HISS gives rhombohedral Cd3GeI8 (space group R-3m) ((0001) in-plane biaxial strain of -0.5%) a theoretical band gap E_g of 2.7 eV.
HSE03 gives orthorhombic PdNiAuIn (space group Pmmm) (-3% biaxial strain parallel to (001), zero out-of-plane strain) a theoretical band gap E_g of 0.0 eV.
HSE06 predicts that CsHF (space group C2/m) (at 3 GPa) has a theoretical band gap E_g of 7.3 eV.
B3LYP predicts that orthorhombic ordered Hf0.5Ti0.5Se2 (space group Pmn2_1) has a theoretical band gap E_g of 1.2 eV.
DD-r²SCANH predicts that tetragonal Be2CdHgTe4 (space group I-4) has a theoretical band gap E_g of 2.1 eV.
TASK gives tetragonal Rh5Cd (space group P4/mmm) ([110] axis strained uniaxially by +1.2%) a theoretical band gap E_g of 0.0 eV.
HSE06 predicts that tetragonal Ba2P (space group I4_1/amd) (lattice parameters set to Sr2P values) has a theoretical band gap E_g of 0.0 eV.
MS0 predicts that lithium niobite (LiNbO2) ([11-20] axis strained uniaxially by -1%) has a theoretical band gap E_g of 1.8 eV.
As measured, Ga2Te5 (I4/m) has a smallest direct gap of 1.36 eV (film, optical absorption corrected for scattering). LAK gives tetragonal Ga2Te5 (space group I4/m) a theoretical band gap E_g of 1.4 eV.
r2SCAN gives Cs2SnCl5I (space group I4mm) (on the lattice of Cs2GeCl5I) a theoretical band gap E_g of 1.9 eV.
HSE06 predicts that Cu2InSnSb2 (space group R3m) has a theoretical band gap E_g of 0.0 eV.
rev-vdW-DF2 predicts that InAl4As2Sb3 (space group Cm) (+1% uniaxial strain along [010]) has a theoretical band gap E_g of 0.8 eV.